Calculated properties

PET-MAD-S 1.6 (machine-learned potential) run on NbSi4TiW2 (Pmm2, #25) finished: formation energy = -0.19 eV per atom
r²SCAN run on Ag9AuIn2 (Cmmm, #65) finished: formation energy = -0.05 eV per atom
GGA-PBEsol run on rock-salt aluminium arsenide finished: density of states within about 0.4 eV of the Fermi level = 0.374 states/eV per atom, energy relative to the zinc blende structure = 201.4 meV/atom
GGA-PBE run on CaGeSi (R3m, #160) finished: lattice constant a = 3.923 Å, lattice constant c = 15.83 Å, density = 3.325 g/cm³, mean distance to the nearest neighbour = 2.694 Å
SevenNet-l3i5 (machine-learned potential) run on AuIn3PAs3 (Amm2) finished: bulk modulus = 50 GPa
PBE+D3(BJ) run on indium sesquitelluride (R-3m, #166), under 4.5 GPa finished: elastic constant C33 = 91.04 GPa, elastic constant C44 = 23.62 GPa
GGA-PBEsol run on Ge5Si (P3m1, #156) finished: lattice constant a = 3.991 Å, lattice constant c = 9.761 Å, density = 4.826 g/cm³, mean distance to the nearest neighbour = 2.431 Å, shortest distance from Si to its first shell of neighbours = 2.405 Å, longest distance from Si to its first shell of neighbours = 2.430 Å
GGA-PBEsol run on bismuth monotelluride (R-3m, #166), +2.25% biaxial strain parallel to (0001) finished: lattice constant a = 4.888 Å, lattice constant c = 9.275 Å, density = 8.738 g/cm³, mean distance to the nearest neighbour = 3.218 Å, shortest distance from Te to its first shell of neighbours = 3.218 Å, longest distance from Te to its first shell of neighbours = 3.218 Å [expt.: unstrained BiTe (tsumoite, P-3m1): density = 8.23 g/cm³]
GGA-PBEsol run on Ag7InO4 (C2/m, #12), +2.25% biaxial strain parallel to (001) finished: volume = 17.7 Å³ per atom
GGA-PBEsol run on wurtzite mercury(II) telluride finished: volume = 34.6 Å³ per atom [expt.: HgTe (F-43m): volume = 33.85 Å³/atom (diffraction)]
GGA-PBEsol run on Ga5YN6 (Cm) finished: mean electron effective mass = 0.17 electron masses
r²SCAN run on CSiTi2 (Pmm2, #25), +2.4% biaxial strain parallel to (001) finished: density of states within about 0.2 eV of the Fermi level = 0.494 states/eV per atom, mean Fermi velocity = 2.510 10⁵ m/s
GGA-PBE run on ReSSe (P-6m2, #187) (remark: doubtful: it includes the strain energy of another functional's geometry) finished: formation energy = -0.17 eV per atom
r²SCAN run on Hf3O8Ti (I-42m, #121) finished: mean electronic relative permittivity = 5.037, long-wavelength refractive index (mean over directions) = 2.244, birefringence (extraordinary less ordinary index) = -0.121
GGA-PBE run on Mg5MnSe2Te4 (Cm, #8) finished: net magnetic moment = 0.42 μB per atom
MACE-MPA-0 (machine-learned potential) run on CHfWZr (P-6m2, #187) finished: formation energy = -0.28 eV per atom
GGA-PBEsol run on hafnium titanate (P21, #4), -0.75% biaxial strain parallel to (001) finished: volume = 10.3 Å³ per atom
PBE+D3 run on AsIn2P (P-4m2, #115), uniaxially strained by +3% along [100], zero transverse strain finished: computed band gap = 0.00 eV
PET-OMat-S (machine-learned potential) run on L12 TiPt3 (Pm-3m), +1% biaxial strain in the (110) plane, other dimensions held finished: energy relative to the unstrained cell = 4.955 meV/atom, mean in-plane stress, positive in tension = 5.014 GPa
DFT-LDA run on magnesium silicon arsenide (Pna21, #33) finished: density = 3.649 g/cm³, mean distance to the nearest neighbour = 2.398 Å, lattice constant a = 6.800 Å, lattice constant b = 8.256 Å, lattice constant c = 6.557 Å, mean distance from the As site to its 2 nearest neighbours = 2.349 Å
EAM (force field) run on Au7Fe (I4/mmm, #139), [110] axis strained uniaxially by +2% finished: volume = 16.3 Å³ per atom
GGA-PBEsol run on LiTaO3 (P4/mbm) finished: density = 6.984 g/cm³, mean distance to the nearest neighbour = 2.045 Å, lattice constant a = 5.359 Å, lattice constant c = 3.906 Å, shortest distance from Ta to another atom = 1.953 Å [expt.: LiTaO3 (trigonal, R3c): density = 7.454 g/cm³ (298 K, X-ray density)]
SevenNet-0 (machine-learned potential) run on Co3Rh3TiW (P-4m2, #115) finished: shear modulus (Hill average) = 48.51 GPa, Young's modulus (Hill average) = 135.1 GPa, elastic constant C11 = 232.9 GPa, elastic constant C12 = 200.6 GPa, elastic constant C13 = 183.0 GPa, elastic constant C33 = 279.1 GPa
PET-OMAD-S (machine-learned potential) run on silicon diphosphate (P63/m, #176), (0001) biaxial strain, ε∥ = +2%, ε⊥ = 0 finished: energy relative to the unstrained cell = 4.520 meV/atom, mean in-plane stress, positive in tension = 2.983 GPa
GW (G₀W₀@PBE) run on alpha-KHF2 (I4/mcm) finished: computed band gap = 11.23 eV
GGA-PBEsol run on rock-salt cadmium(II) telluride finished: density of states at the Fermi level = 0.502 states/eV per atom, mean Fermi velocity = 5.477 10⁵ m/s, shear modulus (Hill average) = 21.92 GPa, Young's modulus (Hill average) = 58.18 GPa, energy relative to the wurtzite structure = 118.4 meV/atom, Poisson's ratio (Hill average) = 0.327 [expt.: CdTe (F-43m): shear modulus = 14.2 GPa, Young's modulus = 38.4 GPa; CdTe (zincblende, F-43m): Poisson's ratio = 0.41]
DFT-LDA run on PbZrO3 (Amm2), +0.5% biaxial strain in the (010) plane finished: energy relative to the unstrained cell = 0.500 meV/atom, mean in-plane stress, positive in tension = 1.129 GPa
GGA-PBE run on aurous bromide (I41/amd, #141), under 6 GPa finished: hole mass (harmonic mean over directions) = 0.245 m_e
r²SCAN run on potassium tetraoxotechnetate(VII) (I41/a, #88), under 3 GPa finished: volume = 15.4 Å³ per atom [expt.: KTcO4 (I41/a) at ambient pressure: volume = 16.99 Å³/atom (diffraction)]
GGA-PBE run on SbScSeTe2, 2D form (remark: doubtful) finished: electron affinity = 4.78 eV
MACE-MPA-0 (machine-learned potential) run on O6PSr2V (P4/mmm, #123) (remark: without LO-TO splitting) finished: highest zone-center phonon frequency = 954 cm⁻¹
HSE run on AsIn6P5 (Pm, #6), +1% biaxial strain parallel to (001) finished: computed band gap = 1.17 eV